DFT results

Formula & Space group & Case & Functional & Remark & Result & lab value \\
\hline
AuBr₃ (gold tribromide) & P-1 & under 3 GPa pressure & r²SCAN+D3(BJ) & - & calculated direct band gap 0.898 eV & - \\
Sn₂CuAuPd & P3m1 & - & DFT (r2SCAN) & - & ΔE_f -0.2 eV/atom & - \\
ScOF (scandium oxyfluoride) & F-43m & - & PET-OMat-S (machine-learned potential) & - & V/N 11 A^3/atom & ScOF (P21/c): volume = 11.46 Å³/atom (diffraction) \\
Te₃Se₅O₁₈ & R3 & - & r²SCAN+D3(BJ) & - & highest Γ-point phonon frequency of the simulation cell 794.1 cm⁻¹; E_mix (ref. Te₄O₉ and Se₄O₉, both R-3) 49.80 meV atom⁻¹ & - \\
Cs₂ZrCl₆ (cesium hexachlorozirconate) & P-3m1 & +1% uniaxial deformation along [1-100] & hybrid DFT (HSE06) & - & calculated bandgap energy 5.0 eV & Cs2ZrCl6 (Fm-3m): optical gap = 4.77 eV (nanostructure, UV-visible absorption onset) \\
Ni₂PtCu₃ & P3m1 & - & v2-sregTM & - & total magnetic moment per atom 0.2 Bohr magnetons per atom & - \\
Mn₆N & P-31m & -1.6% biaxial strain parallel to (0001) & WC & - & density of electronic states g(E) within roughly 0.2 eV on either side of the Fermi level 1.063 states/eV per atom & - \\
SnCd₃S₂Te₂ & P3m1 & under 6 GPa pressure & DFT-PBEsol & without LO-TO splitting & highest phonon wavenumber at q = 0 (without LO–TO splitting) 296 cm⁻¹ & - \\
AgLaAs & P6₃/mmc & - & optPBE-vdW & - & ΔE_f -0.8 eV/atom & - \\
rock-salt MgSe & Fm-3m & +3.6% uniaxial strain along [001], other dimensions held & DFT (r2SCAN) & - & minimum optical phonon frequency ω_min at the Γ point (imaginary modes negative) 105.7 cm⁻¹; average ε_∞ 5.762; long-wavelength index of refraction (isotropic average) 2.400; optical birefringence (extraordinary minus ordinary) 0.019 & unstrained MgSe (rock salt, Fm-3m): refractive index = 2.44 (at 589 nm); unstrained MgSe (rock-salt, Fm-3m): electronic permittivity = 5.95 \\
Nb₃WSSe₇ & P3m1 & - & rVV10 & - & V/N 22 A^3/atom & - \\
Sc₂SbBi & P6₃/mmc & - & r²SCAN+SOC & - & calculated bandgap energy 0.0 eV & - \\
Cu2GeTe3 & Imm2 & -1.5% uniaxial strain along [001] & DFT (r2SCAN) & without LO-TO splitting & highest phonon wavenumber at q = 0 (without LO–TO splitting) 220 cm⁻¹ & - \\
NaKCsSb & P-3m1 & -1.5% uniaxial deformation along [11-20] & rSCAN & - & calculated direct band gap 0.735 eV & - \\
AgTlTe & Cmcm & - & DFT-PBEsol & - & calculated bandgap energy 0.2 eV & - \\
CaPtGe & Imm2 & at 3 GPa & hybrid DFT (HSE06) & - & V/N 19 A^3/atom & CaPtGe (Pnma) at ambient pressure: volume = 19.59 Å³/atom (diffraction) \\
ScNbO4 & C2/m & +2.4% biaxial strain in the (001) plane & GW (G0W0@PBEsol) & - & calculated bandgap energy 5.0 eV & unstrained ScNbO4 (monoclinic wolframite-type, P2/c): band gap = 4.8 eV (powder, UV-vis diffuse reflectance) \\
K2ZrTaO6 & Fm-3m & - & SCAN+rVV10 & - & density of electronic states g(E) within roughly 0.2 eV on either side of the Fermi level 0.512 states/eV per atom & - \\
Ta₂AsP & Pmc2₁ & - & DFT-PBEsol & - & bulk modulus 177 GPa & - \\
NbTi₂Se₆ & R-3 & - & r²SCAN+D3(BJ) & - & V/N 22 A^3/atom & - \\
InRhTiMg & F-43m & - & DFT-PBEsol & - & V/N 16 A^3/atom & - \\
AlNbO₄ (aluminium niobate) & I-4m2 & - & LAK & doubtful & m_e* 0.63 mₑ & - \\
Ti₄CO & P2/m & with the lattice vectors of Zr₄CO & DFT (r2SCAN) & - & minimum optical phonon frequency ω_min at the Γ point (imaginary modes negative) 89.38 cm⁻¹ & - \\
B₃PAsSb & P3m1 & - & r²SCANh & - & calculated bandgap energy 1.1 eV & - \\